| compound | space group | system | measured | theory | remark | result |
|---|---|---|---|---|---|---|
| gamma-InSe | R3m | at 4.5 GPa | InSe (rhombohedral, R3m) at ambient pressure: smallest direct gap 1.35 eV | B1WC | - | calculated minimum direct band gap 1.278 eV |
| Zr2Cr3Ir | R-3m | - | - | GGA-PBEsol | - | lowest Γ-point phonon frequency excluding acoustic modes (imaginary reported as negative) 126.4 cm-1 |
| GaSb | P42/mnm | - | - | r2SCAN meta-GGA | - | volume per atom 30.5 A^3/atom |
| bismuth dioxide (BiO₂) | C2/c, No. 15 | uniaxially strained by -2.4% along [100] | - | r2SCAN meta-GGA | - | lowest Γ-point phonon frequency excluding acoustic modes (imaginary reported as negative) 58.24 cm-1 |
| Cs2SrZnBr6 | Fm-3m | - | - | evGW0@r²SCAN | - | calculated energy band gap 5.72 eV |
| ZrNbCO | P4/mmm | - | - | GGA-PBEsol | - | elastic stiffness constant C13 82.42 GPa; elastic stiffness constant C33 581.6 GPa; elastic stiffness constant C44 79.25 GPa; ħω_p (directional average) 7.288 eV; Drude plasma frequency for light polarized in the basal plane 8.155 eV; Drude plasma energy ħω_p along the c axis 5.136 eV |
| Cd₆Se₂TeS₃ | P1, No. 1 | - | - | GAM | - | volume per atom 30.2 A^3/atom |
| RbCsAg₂Au₂P₂ | C2, No. 5 | - | - | HISS+SOC | doubtful: it includes the strain energy of another functional's geometry | energy relative to the composition-weighted average of RbCsAu₄P₂ and RbCsAg₄P₂ in their I4̄m2 forms -5.171 meV per atom |
| Ca₄N₂ClI | P6̄m2, No. 187 | - | - | GGA-PBEsol | - | direction-averaged hole mass mh (harmonic mean) 0.570 m0; Hill shear modulus 38.23 GPa; Hill Young's modulus EH 94.53 GPa; elastic stiffness constant C11 127.0 GPa; elastic stiffness constant C12 38.13 GPa |
| SC16 GaAs | Pa-3 | +1.5% biaxial strain in the (111) plane | - | bond-order (force field) | - | strain energy per atom -4.203 meV per atom; avg. in-plane stress (+ = tension) 0.861 GPa |
| Hf₂SnS₆ | P3̄m1, No. 164 | - | - | r²SCAN+D3(BJ) | - | volume per atom 22.6 A^3/atom |
| TaW | Fd-3m | - | - | optPBE-vdW | - | electronic DOS in a window of about ±0.2 eV centered on the Fermi energy 0.744 states/eV per atom; avg. Fermi velocity vF 6.512 10⁵ m/s |
| SrMn₂NAs | Cmcm, No. 63 | cell parameters taken from CaMn₂NAs | - | HSE06 hybrid DFT | doubtful: it relaxed to a cell whose proportions differ from the given one's by over 8% | net magnetic moment μ 0.00 μB per atom |
| LaCo2Si | R-3m | - | - | MACE-MPA-0 (machine-learned potential) | without LO-TO splitting | maximum zone-center phonon frequency (no LO-TO splitting) 377 cm-1 |
| NbRhNi | P6₃/mmc, No. 194 | - | - | PET-OMat-S (machine-learned potential) | - | E_f -0.32 eV per atom |
| Ag2ZnI4 | P-42m | - | - | DD-PBE0 | - | calculated minimum direct band gap 3.558 eV |
| LaSn₂ | Fd3̄m, No. 227 | cell parameters taken from LaIn₂ | - | GGA-PBEsol | - | bulk resistivity at room temperature 63.7 micro-ohm cm |
| K₃AgBr₃I | Cm, No. 8 | - | - | PET-OMat-S (machine-learned potential) | - | Hill shear modulus 5.94 GPa; Hill Young's modulus EH 15.28 GPa; VRH Poisson's ratio 0.285; polycrystalline longitudinal sound velocity 2.474 km/s; polycrystalline transverse sound velocity 1.357 km/s; Debye temperature ΘD from the average sound velocity 133.9 K |
| Ti₂SnN | P6₃/mmc, No. 194 | - | - | HSE06 hybrid DFT | - | electronic DOS in a window of about ±0.2 eV centered on the Fermi energy 0.501 states/eV per atom |
| Be₂Cd₃STe₄ | Imm2, No. 44 | - | - | MACE-MPA-0 (machine-learned potential) | - | Hill shear modulus 18.44 GPa; Hill Young's modulus EH 48.54 GPa; highest phonon frequency at q = 0 for the cell used in the calculation 453.9 cm-1; energy relative to the composition-weighted average of Be₅STe₄ and Cd₅STe₄ in their Imm2 forms 34.44 meV per atom; VRH Poisson's ratio 0.316; polycrystalline longitudinal sound velocity 3.598 km/s |
| GeSb₂Se₄ | R3̄m, No. 166 | -2.25% uniaxial deformation along [0001], cell otherwise fixed | - | rVV10 | without LO-TO splitting | maximum zone-center phonon frequency (no LO-TO splitting) 195 cm-1 |
| Bi₂OS₂ | P4/nmm, No. 129 | - | optical gap 0.99 eV (from a Tauc plot that assumes a direct transition, at an unstated temperature, by diffuse reflectance, on a powder) | rSCAN | - | calculated minimum direct band gap 1.095 eV |
| MgY₄Se₇ | Cm, No. 8 | - | - | GGA-PBEsol | doubtful | static dielectric constant κ 20.4 |
| BeCdO₂ | I4̄2d, No. 122 | at 1.5 gigapascals | - | SOGGA | - | calculated minimum direct band gap 1.490 eV |